Calculated properties

## RuPtNi₂Al₄ (P4/mmm), Ag substitutional on Pt (Ag(Pt)), 1 in 4
r2SCAN-L results
density of states within about 0.4 eV of the Fermi level: 0.403 states/eV per atom

## Zr₂Pd₉Ga (P4/mmm)
r2SCAN meta-GGA results
density of states within about 0.4 eV of the Fermi level: 0.301 states/eV per atom

## Fe₄Pt₄Ni(100) surface (I4/mmm), 4.0 Å film
r2SCAN meta-GGA results
remark: doubtful
spin polarisation near the Fermi level: -61.90 %

## Pu₂ZnPd₃ (R-3m)
r2SCAN meta-GGA results
remark: doubtful: it includes the strain energy of another functional's geometry
energy of mixing from PuZn2 and PuPd2 in the Fd-3m structure: -102.6 meV/atom

## IrIn₂BiO₈ (Cmmm)
optB88-vdW results
remark: not the ground state
density of states within about 0.4 eV of the Fermi level: 0.298 states/eV per atom
spin polarisation near the Fermi level: 13.25 %
largest spin moment on one atom: 0.643 μB

## Cd3Hg2STe4 (R3m), (11-20) surface, 4.5 Å film
HSE06 hybrid DFT results
theoretical smallest direct gap: 2.455 eV

## Sr₂TiPd₃As₄ (P-4m2), neutral Pd antisite on the Ti site (Pd(Ti)), 40-atom cell, from the pure elements
vdW-DF3-opt2 results
remark: doubtful: it includes the strain energy of another functional's geometry
formation energy: 0.6 eV

## NaGeP (P63mc), (11-20) surface, 5.4 Å film
DFT-LDA results
electron affinity: 3.1 eV

## scandium orthoniobate (Pnc2), Sb substitutional on Nb (Sb(Nb)), 1 in 8
SCAN+rVV10 results
remark: doubtful: it includes the strain energy of another functional's geometry
substitution energy: 5.0 eV

## SrGa4O7 (C2/c), As substituting for O (site 4 of 4), 1 in 14
GGA-PBEsol results
remark: doubtful
net spin moment of the cell: 0.500 μB
largest spin moment on one atom: 0.159 μB

## Rb₂Mg₂BiAs (Imma)
GGA-PBEsol results
volume: 32 Å³/atom

## CoPt2Ni3 (P-3m1), (10-10) surface, 6.8 Å film
DFT-LDA results
work function: 5.1 eV

## monoclinic Cu₂SiS₃(010) surface, 11.0 Å film
HSE06 hybrid DFT results
theoretical smallest direct gap: 2.107 eV
expt.: bulk Cu2SiS3 (Cc): band gap = 2.56 eV (powder)

## V₂Pd (P4/nmm)
GGA-PBEsol results
remark: without LO-TO splitting
highest zone-center phonon: 331 cm-1

## LiNi₂P₂ (I4/mmm), neutral P vacancy (V(P)), 25-atom cell, from the pure elements
r2SCAN+rVV10 results
formation energy: 2.7 eV

## Ga4VO8 (C2/m), Sn substituting for Ga (4-fold site), 1 in 8
r2SCAN+rVV10 results
substitution energy: 2.4 eV

## InGeI3 (Cmcm)
MACE-MPA-0 (machine-learned potential) results
remark: without LO-TO splitting
highest zone-center phonon: 142 cm-1

## Zr₂Pd₂Ag₂InAl (P-4m2), neutral In antisite on the Pd site (In(Pd)), 32-atom cell, from the pure elements
r2SCAN meta-GGA results
formation energy: 1.6 eV

## Cs4Co2Se3SF2 (Cm)
HSE06 hybrid DFT results
energy of mixing from Cs2CoS2F and Cs2CoSe2F in the P-3m1 structure: 3.620 meV/atom

## CsCl-type ScPt(110) surface, 6.9 Å film
rev-vdW-DF2 results
remark: doubtful: it includes the strain energy of another functional's geometry
surface energy: 1.4 J/m2

## In₂SeS, atomically thin sheet
rSCAN results
remark: doubtful: it includes the strain energy of another functional's geometry
energy of mixing from InSe and InS as such sheets: 1.975 meV/atom

## Cr3As (Pm-3n), neutral C interstitial, 32-atom cell
r2SCAN meta-GGA results
density of states within about 0.4 eV of the Fermi level: 0.861 states/eV per atom

## Ba₂IrAgN (P4/mmm), P substitutional on N (P(N)), 1 in 6
GGA-PBEsol results
substitution energy: 0.8 eV

## RhAl5 (I4/mcm)
HSE06 hybrid DFT results
density of states within about 0.4 eV of the Fermi level: 0.235 states/eV per atom

## Ni₅Ge(110) surface (Cmme), 4.0 Å film
HSEsol results
density of states within about 0.2 eV of the Fermi level: 0.241 states/eV per atom
spin polarisation near the Fermi level: 23.70 %
largest spin moment on one atom: 0.959 μB

## HNiOCl (R3m)
HSE06 hybrid DFT results
magnetic moment: 0.5 μB/atom

## SrPdP(11-20) surface (P6₃/mmc), 6.1 Å film
r2SCAN meta-GGA results
work function: 3.2 eV

## Mg₃PtAu₂(110) surface (P4/mmm), 4.5 Å film
GGA-PBEsol results
surface energy: 1.1 J/m2

## AgNiTe₂ (R-3m), neutral Te vacancy (V(Te)), 28-atom cell
r2SCAN meta-GGA results
mean outward shift of the defect site's first shell of neighbours: 0.062 Å
largest shift of a host atom: 0.677 Å

## Y6SbP2S3 (C2/m)
MACE-MPA-0 (machine-learned potential) results
bulk modulus: 76 GPa

## V₄Mo₂MnFe (Pmm2)
r2SCAN meta-GGA results
bulk modulus: 243 GPa

## thallium gallium selenide(100) surface (I4/mcm), 11.9 Å film
DFT-LDA results
remark: doubtful: it includes the strain energy of another functional's geometry
surface energy: 0.3 J/m2